Simulation summary

r²SCAN+rVV10 run on tetragonal PtNaKSiTe4 [No. 140] finished: mean atomic volume = 29.4 Å³ per atom
DFT-r2SCAN run on tetragonal praseodymium oxyiodide (PrOI) [No. 129] finished: mean atomic volume = 27.1 Å³ per atom; vs experimental value: volume 25.49 Å³/atom (diffraction)